r²SCAN+rVV10 predicts that NbMoI8 in Ccc2 has a maximum local magnetic moment of 2.08 μ_B, a saturation magnetization of 0.09 T and a lowest energy among non-FM spin configurations, referenced to FM of 14 meV per magnetic atom.
HSE06 hybrid DFT predicts that Ruddlesden-Popper PbBa2O4 in I4/mmm, #139 has a calculated bandgap energy of 2.54 eV. In the lab, it shows an optical gap of 1.45 eV (from a Tauc plot, at an unstated temperature, by diffuse reflectance, on a powder).
r²SCAN+U predicts that manganotapiolite (Ta2MnO6) has a volumetric mass density of 8.00 g/cc and an energy above the lowest-energy combination of other phases of 10 meV per atom. When Ta2MnO6 (columbite, Pbcn) is measured, the density is 8.02 g/cm³ (X-ray density).
r²SCAN+rVV10 gives trigonal TlYC2N4 in P-3m1, #164 a net spin moment of 0.00 μB/atom.
PBE0 gives rhombohedral TaSrF7 in R3m, #160 a calculated bandgap energy of 8.79 eV.
r²SCAN+rVV10 gives tetragonal MoFePb2O6 in I4mm, #107 a net spin moment of 0.40 μB/atom.
r2SCAN meta-GGA gives tetragonal TaGaSr2O6 in I4/m, #87 a volumetric mass density of 7.06 g/cc, an energy above the lowest-energy combination of other phases of -36 meV per atom and an atomization energy per atom of 6.17 eV atom⁻¹.
r2SCAN meta-GGA gives U2Mn3FeGe4 in C2/m a volumetric mass density of 9.06 g/cc, an energy above the lowest-energy combination of other phases of 21 meV per atom, an atomization energy per atom of 4.43 eV atom⁻¹ and a DOS at the Fermi level of 0.59 per eV per atom.
r²SCAN+rVV10 predicts that CsAgBTe2 in C222 has a volumetric mass density of 5.21 g/cc, an energy above the lowest-energy combination of other phases of 188 meV per atom and an atomization energy per atom of 3.37 eV atom⁻¹.
r2SCAN meta-GGA predicts that cryolite-type CuNa3F6 in P2_1/c, #14 has an average volume per atom of 11.9 Å^3/atom.
HSE06 hybrid DFT gives Cs3Al2H5 in Amm2 a calculated direct band gap of 1.26 eV, a volumetric mass density of 2.79 g/cc and an energy above the lowest-energy combination of other phases of 34 meV per atom.
HSE06 hybrid DFT predicts that orthorhombic CuCsS in Cmcm, #63 has a calculated direct band gap of 2.62 eV.
r2SCAN meta-GGA predicts that orthorhombic Mn3Na2S4 in C222, #21 has a maximum local magnetic moment of 4.12 μ_B, a saturation magnetization of 0.00 T and a lowest energy among non-FM spin configurations, referenced to FM of -270 meV per magnetic atom.
r²SCAN+U gives rhombohedral TaNiSr2O6 in R-3, #148 a net spin moment of 0.10 μB/atom.
DD-RSH-CAM with spin-orbit coupling gives orthorhombic InSBr in Pmn2_1, #31 a calculated bandgap energy of 3.62 eV.
r²SCAN+rVV10 gives RbPaSe3 in Pm-3m a ΔEf of -1.58 eV atom⁻¹.
HSE06 hybrid DFT predicts that hexagonal AgSe in P6_3/mmc, #194 has a calculated bandgap energy of 0.00 eV.
DFT (PBE) gives TaReB3 in Cmcm a volumetric mass density of 13.75 g/cc, an energy above the lowest-energy combination of other phases of 112 meV per atom, an atomization energy per atom of 7.42 eV atom⁻¹ and a DOS at the Fermi level of 0.27 per eV per atom.
r²SCAN+U gives monoclinic WCrCl6 in P2/m, #10 a net spin moment of 0.00 μB/atom.
r2SCAN meta-GGA predicts that La3RuTl in Pm-3m has a volumetric mass density of 7.38 g/cc, an energy above the lowest-energy combination of other phases of 13 meV per atom, an atomization energy per atom of 4.41 eV atom⁻¹ and a DOS at the Fermi level of 0.94 per eV per atom.
the Bethe-Salpeter equation (on r²SCAN's bands) predicts that rhombohedral Ba2Si2O5Cl2 in R32, #155 (gap: HSE06) has an Eb^BSE (lowest singlet exciton) of 0.939 eV, an energy of the first bright exciton relative to the lowest singlet exciton of 0.000 meV, a total oscillator strength of the lowest bright exciton of 0.75 per nm³, a lowest bright exciton oscillator strength for optimally polarised light of 1.1 per nm³ and an E(S1) − E(T1) of 160.7 meV.
r2SCAN meta-GGA predicts that hexagonal Rh3Ni2Hf3B in P-62m, #189 has a ΔEf of -0.82 eV atom⁻¹.
r²SCAN+U predicts that cubic WMn14Ba14O31 in F23, #196 has a calculated direct band gap of 0.54 eV.
r²SCAN+U fit to orders, mean field predicts that orthorhombic NiBa2O3 in Cmcm, #63 (transition: Néel) has a mean-field Néel temperature T_N from energy mapping of 530 K.